Calculated properties

compound	symmetry	system	functional	remark	calculated bandgap energy [eV]	lab value
GaP	P42/mnm, #136	-	SCAN0	-	2.7	GaP (F-43m): band gap 2.26 eV (approximate)
KGaO2	Pna21	-	LDA	-	3.1	-
Cu2S3	Fdd2	-	PBE0-1/3	-	2.9	-
Fe2Ni3Co	P2/m, #10	-	PBEsol	-	0.0	-
GaInCdSiO6	R3, #146	-	PBEsol	-	1.9	-
Si2S3	R-3m, #166	-	BEEF-vdW	-	0.0	-
NbTaBi2O8	P2, #3	-	optPBE-vdW	-	2.4	-
MgGa2Se4	R-3m	-	r²SCAN+rVV10	-	0.8	band gap 2.2 eV (290 K, optical absorption)
YCuBC	P4/nmm	-	SOGGA11	-	0.0	-
Sb2Se2Te	R3m	+2.4% uniaxial strain along [1-100]	HSE06+D3(BJ)	-	0.3	-
CrB-type CoY	-	-	LDA	-	0.0	-
double perovskite InAgCs2F6	Fm-3m, #225	-	HSE06	-	4.2	-
Ti2MoAl	Fm-3m	-	v2-sregTM	-	0.0	-
ZnSbI	Cmcm, #63	-	LDA	-	0.4	-
Lu2Ba2O5	P4/mmm, #123	at 4 GPa	HSE06	-	3.5	-
ScNa3Cl6	R-3, #148	-	r²SCAN	-	4.6	-
AlIn2SbAs2	P3m1, #156	-	mBEEF	-	0.0	-
LiFeF6	P312	-	PBEsol	-	1.4	-
InCl	Cmcm, #63	(001) in-plane biaxial strain of -0.75%	HSE06	-	1.7	-
In2AlYF8	P-1, #2	-	LDA	-	2.4	-
Ca2SSe	R-3m	+0.75% uniaxial strain along [0001]	HSE06	-	3.1	-
ZnCo2ZrHf	C2, #5	-	HISS+SOC	-	0.0	-
Ti2ZrSe6	R-3, #148	(0001) in-plane biaxial strain of +4.5%	r²SCAN+rVV10	doubtful: the gap is so narrow that the bands may be crossed or inverted	0.0	-
NaSbTe2	C2/m	-	TASK	-	1.4	NaSbTe2 (alloy, Fm-3m): band gap 0.47 eV
NbYSe4	C2/c, #15	-	LDA	-	0.0	-
Co3NiRu2Ta2	C2/m, #12	-	LDA	-	0.0	-
Al3InAs4	I-42m, #121	-	HSE06	-	2.2	-
AlIn3As4	Amm2, #38	-	mTASK	-	1.3	-
MnFeAl2	P4/mmm	-	r²SCAN	doubtful: it relaxed to a cell whose proportions differ from the given one's by over 8%	0.0	-
LiGeP	R3m, #160	-	HSE06	-	0.9	-
Ga2B6N5P3	P3m1, #156	-	HLE17	-	1.0	-
FeB	Cmcm	-	r²SCAN	-	0.0	FeB (Pnma): band gap 0 eV (a metal, no gap)